Cs2AgAuCl5F [Fmm2] | ωB97X | calculated band gap 6.58 eV
orthorhombic ordered MgS₀.₂₅Se₀.₇₅ [Pmm2] | HSE06 | calculated band gap 3.62 eV
orthorhombic RbHg₂ScTe₄ [I222] | evGW@r²SCAN | calculated band gap 2.99 eV
triclinic C₆Al₂Cl₁₀N₂S₄ [P1̄], ε = +2% along [001], all other strain components zero | DD-r²SCANH | calculated band gap 2.57 eV
CsRbSn2O3 [R-3m], +3.6% shear strain between [1-100] and [0001] | r²SCANh | calculated band gap 1.90 eV
monoclinic BaLaFeSnO₆ [Pc] | CAM-B3LYP (remark: not the ground state) | calculated band gap 6.17 eV
ScMnNS [P4/mmm] | PBEsol+DMFT | calculated band gap 0.00 eV
tetragonal Mg₃La₄Ge [P4/mmm], (110) in-plane biaxial strain of +1.5% | MS-B86bl | calculated band gap 0.00 eV
monoclinic LaInCdTeSe₂ [Pm] | r2SCAN | calculated band gap 1.44 eV
orthorhombic HfSiO₄ [Cmmm], in the unit cell of TiSiO₄ | PBE0 | calculated band gap 4.13 eV; vs experimental value: unstrained HfSiO4 (amorphous): band gap 6.0 eV
monoclinic Cu₂Pd₅ [C2/m] | optPBE-vdW | calculated band gap 0.00 eV
trigonal MgCdZn₄O₆ [P3m1] | GW (G0W0@HSE06) | calculated band gap 2.24 eV
Mn2NiAl3 [P4/mmm] | rev-vdW-DF2+SOC | calculated band gap 0.00 eV
monoclinic Nb₂W₂CN₂ [C2], ordered, space group C2 | HSE06 | calculated band gap 0.00 eV
ZrSn2S4Se2 [C2/m], -1.5% biaxial strain in the (001) plane | r²SCAN0 | calculated band gap 2.00 eV
rhombohedral LiHoO₂ [R3̄m] | r²SCAN0 | calculated band gap 6.94 eV
monoclinic K₂PbHfSe₄ [P2/m] | HSE06 | calculated band gap 1.18 eV
monoclinic ordered Mg₀.₂₅Zn₀.₇₅O [Pm], uniaxially strained by -1.5% along [001] | r2SCAN | calculated band gap 1.79 eV; vs experimental value: Mg0.25Zn0.75O (alloy, wurtzite, P63mc): band gap 3.8 eV (film, 300 K, optical absorption)
tetragonal SnSi₃C₂Ge₂ [P4̄m2] | HSE06 | calculated band gap 0.00 eV
orthorhombic Pb₅Sn₂Se₇ [Immm], Immm-type order, 29% pairs of dissimilar atoms | HSE12s | calculated band gap 0.35 eV
cubic FeCo₂Zn [Fm3̄m] | WC | calculated band gap 0.00 eV
tetragonal TiTa₄Fe₅ [P4/mmm], (001) in-plane biaxial strain of -2.4% | PBEsol+DMFT | calculated band gap 0.00 eV
cubic Pd₃Al [Pm3̄m] | BEEF-vdW | calculated band gap 0.00 eV
Hf3Cr2C2N3 [I4mm] | r2SCAN | calculated band gap 0.00 eV